Computed values

r²SCAN run on RbBa2TaO5 (No. 71), +1.6% biaxial strain in the (010) plane, other dimensions held finished: average nearest-neighbor distance = 2.299 angstrom, shortest Ba nearest-neighbour distance = 2.706 angstrom, maximum first-shell bond length around barium = 2.771 angstrom
PBEsol run on IrRhZnGa (No. 216), -1.5% biaxial strain in the (110) plane finished: mean atomic volume = 13.1 Å3/atom
MACE-MPA-0 (machine-learned potential) run on Lu3O4Br (P4/mmm) finished: mean atomic volume = 16.0 Å3/atom
MS2 run on Al2BAs3 (No. 156), -0.5% uniaxial strain along [0001] finished: E(ε) − E(0) = 0.253 meV atom⁻¹, axial stress under uniaxial loading (tensile positive) = -0.945 GPa
SevenNet-0 (machine-learned potential) run on Sr4Zr3PbO12 (No. 2) finished: arithmetic mean of the Voigt and Reuss shear moduli = 70.07 GPa, Young's modulus E in the Hill approximation = 179.6 GPa, max. Γ phonon freq. (computed cell) = 734.1 cm⁻¹, enthalpy of mixing ΔH_mix from the Pnma end members SrZrO3 and SrPbO3 = 8.483 meV atom⁻¹, Poisson's ratio (Hill) = 0.281, polycrystalline P-wave velocity = 6.281 km/s
WC run on Al2Ga2As3Sb (No. 38) finished: electron effective mass = 0.05 m0
r²SCAN run on EuOCl (R-3m) finished: net magnetic moment μ = 2.00 Bohr magnetons per atom
r²SCAN run on KLu2NbO6 (No. 146) (remark: without LO-TO splitting) finished: highest optical phonon frequency at Γ = 701 cm⁻¹
PBEsol+U run on Cd3Nd (No. 225) (remark: not the ground state; doubtful: the run may have ended in a false, metastable or unconverged electronic or spin state) finished: mean density of states in a window of roughly ±0.4 eV centred on EF = 1.234 states/eV per atom, spin polarisation in the vicinity of the Fermi level = 59.40 %, maximum site-projected spin moment = 3.611 μ_B
PBEsol run on Li2CdI4 (No. 111), +1.2% biaxial strain in the (001) plane finished: lowest optical-branch frequency at the BZ center (negative for an imaginary mode) = 37.52 cm⁻¹, direction-averaged optical dielectric constant = 3.857, orientationally averaged refractive index in the long-wavelength limit = 1.964, extraordinary minus ordinary refractive index = -0.006
PET-MAD-S 1.6 (machine-learned potential) run on Y2PtPd (Fm-3m) finished: formation energy per atom = -1.12 eV/atom
r²SCAN run on corundum V2O3 (No. 167), -3% biaxial strain in the (10-10) plane, other dimensions held finished: net magnetic moment μ = 0.80 Bohr magnetons per atom
PBEsol run on Mg2CdZnTe4 (R3m) finished: directionally averaged hole effective mass (harmonic mean) = 0.280 m0, arithmetic mean of the Voigt and Reuss shear moduli = 14.00 GPa, Young's modulus E in the Hill approximation = 37.61 GPa, C11 = 61.77 GPa, C12 = 29.78 GPa
r²SCAN run on W3Pd (Pm-3n) finished: formation energy per atom = 0.24 eV/atom
SevenNet-0 (machine-learned potential) run on InSnSb (P3m1) finished: mean atomic volume = 30.4 Å3/atom
r²SCAN+rVV10 run on Ru4Cu3NiP4 (No. 215) (remark: doubtful) finished: mean density of states in a window of roughly ±0.4 eV centred on EF = 0.394 states/eV per atom
PBEsol run on GeSe2 (No. 122), +1.5% biaxial strain in the (110) plane (remark: without LO-TO splitting) finished: highest optical phonon frequency at Γ = 288 cm⁻¹
HISS run on GdCoGe3 (Fmm2) finished: mean atomic volume = 17.2 Å3/atom
PET-OMat-S+D3(BJ) (machine-learned potential) run on As2S2Se (No. 166) finished: lowest optical-branch frequency at the BZ center (negative for an imaginary mode) = -41.40 cm⁻¹
HSE06 run on Ge2Sn5C (Amm2) finished: mean atomic volume = 27.3 Å3/atom
HSE06 run on CsPbO6I (No. 149), at 5 GPa finished: calculated E_gap = 3.30 eV
MEAM (force field) run on D1a WNi4, +2.4% uniaxial strain along [110], other dimensions held (remark: without LO-TO splitting) finished: highest optical phonon frequency at Γ = 295 cm⁻¹
rev-vdW-DF2 run on 3R-MoS2, at 1 GPa (remark: without LO-TO splitting) finished: highest optical phonon frequency at Γ = 458 cm⁻¹ [experiment: MoS2 (P63/mmc) at ambient pressure: highest zone-centre phonon = 470 cm⁻¹ (300 K, infrared reflectivity)]
PBE0 run on KSO4 (P-1) (remark: doubtful: it relaxed to a cell whose proportions differ from the given one's by over 8%) finished: calculated E_gap = 7.57 eV
WC run on TaZr2 (No. 139) finished: mean density of states in a window of roughly ±0.2 eV centred on EF = 1.576 states/eV per atom
r²SCAN run on Mg2Ge (No. 129) finished: mean atomic volume = 20.3 Å3/atom
PBEsol run on In3GaAl2Sb6 (No. 25) finished: S-wave velocity of the polycrystalline material = 2.169 km/s, Debye temperature (elastic) = 227.3 K
r²SCAN run on In2SSe2 (No. 8) finished: mean atomic volume = 29.0 Å3/atom
r²SCAN+D3(BJ) run on TiS3 (Cmcm), -1.5% biaxial strain in the (010) plane finished: calculated Eg (direct) = 0.355 eV [experiment: unstrained TiS3 (P21/m): band gap = 1.3 eV]
r²SCAN run on TiSi2C3 (No. 156), +0.5% biaxial strain in the (10-10) plane (remark: without LO-TO splitting) finished: highest optical phonon frequency at Γ = 824 cm⁻¹
LDA run on InAlSb2 (No. 115) (remark: without LO-TO splitting) finished: highest optical phonon frequency at Γ = 322 cm⁻¹
Stillinger-Weber (force field) run on CdZn2S2Se (No. 21), +0.5% biaxial strain in the (001) plane (remark: doubtful: it relaxed to a cell whose proportions differ from the given one's by over 8%) finished: E(ε) − E(0) = 0.419 meV atom⁻¹, average in-plane normal stress (+ tensile, − compressive) = 0.630 GPa